DFT results

crystal	space group	case	functional	remark	result	measured
NbSi5C6	P3m1	-	PBEsol	-	formation energy -0.12 eV per atom	-
ordered PdIrGe$_{0.5}$Si$_{0.5}$	P$\bar{6}$m2, hexagonal	-	PET-OMat-S (machine-learned potential)	-	formation energy -0.20 eV per atom	-
wurtzite copper(I) chloride	-	under uniaxial strain of +1.6% in the [1$\bar{1}$00] direction	GFN1-xTB (tight binding)	-	hole mass (harmonic mean over directions) 2.695 m_e; energy relative to the unstrained cell 0.597 meV/atom; uniaxial stress, positive in tension 0.591 GPa	unstrained CuCl (F-43m): hole mass = 1.8 m_e (single crystal)
Ga$_{2}$AlBN$_{4}$	Pm, monoclinic	ε$_{biax}$ = -3% in the (001) plane	LDA	-	theoretical smallest direct gap 2.074 eV	-
Nb2CuAl	Pmmm	+1% biaxial strain in the (001) plane	PBEsol	without LO-TO splitting	highest zone-center phonon frequency 347 cm⁻¹	-
TaNb$_{2}$N$_{3}$	Amm2, orthorhombic	-	PBE	-	lattice constant a 5.586 Å; lattice constant b 2.977 Å; lattice constant c 15.48 Å; density 10.54 g/cm³; mean distance to the nearest neighbour 2.209 Å; shortest distance from N to its first shell of neighbours 2.202 Å	-
cubic barium stannate	-	-	r²SCAN	doubtful: two programs disagree under PBEsol	Poisson's ratio (Hill average) 0.233; longitudinal speed of sound in a polycrystal 6.418 km/s	Poisson's ratio = 0.22 (cubic, ceramic), longitudinal speed of sound = 6.373 km/s (polycrystal, 95% dense, ultrasonic pulse-echo)
PtZrSnSe$_{6}$	-	isolated sheet	WC	-	electron affinity 4.98 eV	-
CoCl$_{2}$ (cobalt(II) chloride)	C2/m, monoclinic	constrained to the MnCl$_{2}$ lattice	rev-vdW-DF2	-	largest spin moment on one atom 2.464 μB	unstrained CoCl2 (rhombohedral, R-3m): ordered moment = 3.1 μB (for Co, neutron diffraction)
KSnF$_{3}$ (potassium trifluorostannate(II))	Pm$\bar{3}$m, cubic	-	PBE	-	theoretical smallest direct gap 1.711 eV	-
PbHgSSe	R3m, rhombohedral	under 2 GPa pressure	LDA	-	theoretical band gap 0.47 eV	-
CaMg2Sb2	P-3m1	-1.2% uniaxial strain along [1-100]	PBE+D3	-	mean electron effective mass 0.27 electron masses	-
ordered In$_{0.5}$Ga$_{0.5}$As$_{0.5}$Sb$_{0.5}$	Pmm2, orthorhombic	ε$_{biax}$ = -0.75% in the (010) plane	r²SCAN	-	volume 28.4 Å³ per atom	-
HfMoCN	P3m1, trigonal	ε$_{biax}$ = -1.5% in the (0001) plane	WC	-	density of states within about 0.2 eV of the Fermi level 0.323 states/eV per atom; mean Fermi velocity 4.006 10⁵ m/s; energy relative to the unstrained cell 10.00 meV/atom; mean in-plane stress, positive in tension -10.39 GPa	-
WV3SeTe7	Pm	-	r2SCAN+rVV10	-	density of states within about 0.4 eV of the Fermi level 0.614 states/eV per atom	-
Hf$_{2}$TiCrN$_{4}$	P2/m, monoclinic	ε$_{biax}$ = +1.5% in the (100) plane	PBE	-	density of states within about 0.2 eV of the Fermi level 0.438 states/eV per atom; spin polarisation near the Fermi level -8.50 %; largest spin moment on one atom 1.636 μB; energy relative to the unstrained cell 7.102 meV/atom; mean in-plane stress, positive in tension 7.178 GPa	-
ordered SnSi$_{1.5}$Ge$_{1.5}$C	R3m, rhombohedral	-	SevenNet-l3i5 (machine-learned potential)	doubtful: it relaxed to a cell whose proportions differ from the given one's by over 8%	formation energy 0.42 eV per atom	-
Ag$_{2}$PdSn	Pm, monoclinic	ε$_{biax}$ = +1% in the (001) plane	PBE	-	longest distance from Pd to its first shell of neighbours 3.148 Å; strain normal to the (001) plane -1.145 %	-
rock-salt InP	Fm-3m	on the lattice of InAs	PBEsol	-	mean distance to the nearest neighbour 2.827 Å; mean distance from the P site to its 6 nearest neighbours 2.827 Å	-
ordered Sc$_{0.25}$Al$_{0.75}$N	P$\bar{4}$3m, cubic	-	PBEsol	-	lattice constant a 4.500 Å; density 3.316 g/cm³; mean distance to the nearest neighbour 1.934 Å	-
LiOH	P4/nmm	+1.5% uniaxial strain along [100], other dimensions held	PBE+D3	-	theoretical smallest direct gap 4.181 eV	-
InB$_{4}$Sb$_{5}$	R3m, rhombohedral	-	r2SCAN+rVV10	doubtful: it includes the strain energy of another functional's geometry	formation energy 0.36 eV per atom	-
PbGe$_{9}$	Imm2, orthorhombic	-	GFN1-xTB (tight binding)	-	volume 25.7 Å³ per atom	-
Pd$_{4}$Se	P$\bar{4}$2$_{1}$c, tetragonal	ε$_{biax}$ = -0.5% in the (001) plane	PBEsol	-	theoretical band gap 0.00 eV	unstrained Pd4Se (P-421c): band gap = 0 eV (a metal, no gap)
trigonal selenium	-	-	PBEsol+D3(BJ)	doubtful: it relaxed to a cell whose proportions differ from the given one's by over 8%	energy relative to the C2/m structure -64.94 meV/atom	-
cubic potassium hexachlorostannate	-	-	r²SCAN	-	mean electron effective mass 0.49 electron masses	-
MgCo$_{6}$Si$_{6}$	P6/mmm, hexagonal	-	PET-OMat-S (machine-learned potential)	-	formation energy -0.45 eV per atom	-
TiAsCl	P3m1, trigonal	ε$_{biax}$ = +1% in the (0001) plane	PBE+D3(BJ)	-	volume 20.7 Å³ per atom	-
MnS$_{2}$ (manganese disulfide)	Fd$\bar{3}$m, cubic	under uniaxial strain of +0.75% in the [111] direction	MACE-MPA-0 (machine-learned potential)	-	energy relative to the unstrained cell 0.238 meV/atom; uniaxial stress, positive in tension 0.540 GPa	-
B2 TiRh	Pm-3m	-	PET-OMat-S (machine-learned potential)	without LO-TO splitting	highest zone-center phonon frequency 188 cm⁻¹	-
Li$_{8}$GeO$_{6}$	R$\bar{3}$, rhombohedral	-	PBEsol	-	shear modulus (Hill average) 67.75 GPa; Young's modulus (Hill average) 167.8 GPa; elastic constant C11 198.9 GPa; elastic constant C12 70.16 GPa; elastic constant C13 57.90 GPa	-
TiS (titanium monosulfide)	R$\bar{3}$m, rhombohedral	-	PET-OMat-S (machine-learned potential)	-	formation energy -1.34 eV per atom	TiS (P63/mmc): formation enthalpy = -1.41 eV/atom (298 K)